compound & symmetry & system & method & result & measured \\
\hline
cubic CsPbBr3 & Pm-3m & +0.75% biaxial strain in the (001) plane & PET-MAD-S 1.6 (machine-learned potential) & mean atomic volume 42.4 A^3/atom & unstrained CsPbBr3 (Pm-3m): volume = 40.45 Å³/atom (diffraction) \\
InO$_{6}$Pb$_{2}$V & No. 123 & at 4 GPa & revPBE & calculated VBM–CBM gap 0.00 eV & - \\